DFT results

With SCAN, we obtain for Al3GaSb2As2 in Cmm2, orthorhombic (+3.6% biaxial strain parallel to (001), zero out-of-plane strain) a hole mass (harmonic mean over directions) of 0.117 m_e.
Calculations on Al4S3Se3 in P2/m with vdW-DF (remark: doubtful) yield a hole mass (harmonic mean over directions) of 0.652 m_e.
Calculations on Al2SeS in P-6m2 with LDA yield a hole mass (harmonic mean over directions) of 0.465 m_e.
With r²SCAN, we obtain for Al3B5N8 in Pmm2, orthorhombic (remark: doubtful) a hole mass (harmonic mean over directions) of 1.252 m_e.
With r²SCAN, we obtain for the manganese oxide MnO2 in P4_2nm, tetragonal (under 4 GPa) a hole mass (harmonic mean over directions) of 1.694 m_e and a largest spin moment on one atom of 2.369 μB. Experiment gives MnO2 (rutile, P42/mnm) at ambient pressure an ordered moment of 2.34 μB (for Mn, neutron scattering).
Calculations on Al2TeSe in R3m with PBE+D3(BJ) yield a hole mass (harmonic mean over directions) of 0.327 m_e, a shear modulus (Hill average) of 17.05 GPa, a Young's modulus (Hill average) of 42.58 GPa, an elastic constant C11 of 80.86 GPa and an elastic constant C12 of 20.97 GPa.
Calculations on cubic perovskite BaSnO3 (+1% uniaxial deformation along [001]) with GLLB-SC (remark: doubtful) yield a hole mass (harmonic mean over directions) of 1.267 m_e.
With GGA-PBE, we obtain for the scandium bismuth aluminum oxide ScBiAl2O6 in R3, rhombohedral (+0.8% uniaxial deformation along [0001]) a hole mass (harmonic mean over directions) of 1.731 m_e, an energy relative to the unstrained cell of 0.347 meV/atom and a uniaxial stress, positive in tension of 1.652 GPa.
With GGA-PBE, we obtain for GaAl2BN4 in Pm, monoclinic a hole mass (harmonic mean over directions) of 0.735 m_e.
With PBEsol+D3(BJ), we obtain for the lithium gallium selenide LiGaSe2 in Ima2, orthorhombic (remark: doubtful: the gap is so narrow that the bands may be inverted) a hole mass (harmonic mean over directions) of 0.433 m_e.
With GGA-PBE, we obtain for trirutile MgTa2O6 (+1.6% uniaxial deformation along [001]) (remark: doubtful) a hole mass (harmonic mean over directions) of 1.822 m_e.
Calculations on PbCdSe2 in R-3m (at 1 GPa) with r²SCAN yield a hole mass (harmonic mean over directions) of 0.472 m_e.
Calculations on ordered Sc0.5Al0.5N in Cm, monoclinic (-0.5% isotropic strain within the (010) plane) with SCAN yield a hole mass (harmonic mean over directions) of 2.843 m_e.
Calculations on the sodium lithium niobium oxide NaLiNb2O6 in R3, rhombohedral (+1.5% shear deformation between [0001] and [11-20]) with GGA-PBE (remark: doubtful) yield a hole mass (harmonic mean over directions) of 2.485 m_e.
Calculations on ordered Si0.25Ge0.75O2 in C2, monoclinic (-1% uniaxial deformation along [010]) with GGA-PBEsol yield a hole mass (harmonic mean over directions) of 2.707 m_e, an energy relative to the unstrained cell of 0.291 meV/atom and a uniaxial stress, positive in tension of -0.348 GPa.
With PBE+D3(BJ), we obtain for the tin platinum sulfide SnPtS4 in P3m1, trigonal a hole mass (harmonic mean over directions) of 0.950 m_e.
With GGA-PBEsol, we obtain for a free-standing 2D crystal of CdH2O2 (remark: doubtful) a hole mass (harmonic mean over directions) of 1.229 m_e.
Calculations on ordered In0.5Al0.5N in R3m, rhombohedral (+1.6% uniaxial deformation along [0001]) with GGA-PBE yield a hole mass (harmonic mean over directions) of 0.253 m_e, an energy relative to the unstrained cell of 3.022 meV/atom and a uniaxial stress, positive in tension of 4.669 GPa.
With PW91, we obtain for the lead zirconium titanium oxide Pb3ZrTi2O9 in P4mm, tetragonal (+1% uniaxial deformation along [001]) a hole mass (harmonic mean over directions) of 0.493 m_e.
Calculations on the beryllium calcium oxide Be3CaO4 in I-42m, tetragonal with GGA-PBE (remark: doubtful) yield a hole mass (harmonic mean over directions) of 3.833 m_e.
With r²SCAN, we obtain for NaZnCO3F in P-6m2, hexagonal (under 4 GPa) (remark: doubtful) a hole mass (harmonic mean over directions) of 2.482 m_e.
Calculations on the barium zirconium tin oxide Ba2ZrSnO6 in P4/mmm, tetragonal (+1.2% isotropic strain within the (001) plane) with r²SCAN yield a hole mass (harmonic mean over directions) of 1.413 m_e.
Calculations on a free-standing 2D crystal of WSeTe (isotropic in-plane strain of +2%) with GGA-PBE (remark: doubtful) yield a hole mass (harmonic mean over directions) of 3.751 m_e.
Calculations on the indium gallium aluminum arsenide InGa2Al2As5 in Imm2, orthorhombic with GGA-PBE yield a hole mass (harmonic mean over directions) of 0.340 m_e.
With GGA-PBE, we obtain for the lanthanum nickel oxide La2NiO4 in Fmmm, orthorhombic (+1.5% shear deformation between [110] and [001]) (remark: doubtful) a hole mass (harmonic mean over directions) of 0.530 m_e.
Calculations on ZrTiN2Cl2 in Pmm2, orthorhombic with WC (remark: doubtful) yield a hole mass (harmonic mean over directions) of 0.459 m_e.
Calculations on the cadmium scandium sulfide CdSc2S4 in P1, triclinic with GGA-PBE (remark: doubtful) yield a hole mass (harmonic mean over directions) of 1.422 m_e.
Calculations on SnSiGe2O8 in P-1, triclinic (-0.5% isotropic strain within the (001) plane) with BLYP yield a hole mass (harmonic mean over directions) of 1.477 m_e, an energy relative to the unstrained cell of 0.671 meV/atom and a mean in-plane stress, positive in tension of -1.699 GPa.
Calculations on Ge2InSbTe5 in Cm (+4.5% biaxial strain in the (100) plane) with GGA-PBE (remark: doubtful: the gap is so narrow that the bands may be inverted) yield a hole mass (harmonic mean over directions) of 0.480 m_e.
With PBE+D3(BJ), we obtain for In7P4As3 in Cm, monoclinic (remark: doubtful: the gap is so narrow that the bands may be inverted) a hole mass (harmonic mean over directions) of 0.053 m_e.
With LDA, we obtain for rutile GeO2 in P4_2/mnm, tetragonal a hole mass (harmonic mean over directions) of 1.262 m_e.
Calculations on GaAl2PAs2 in P3m1, trigonal with GGA-PBE yield a hole mass (harmonic mean over directions) of 0.182 m_e.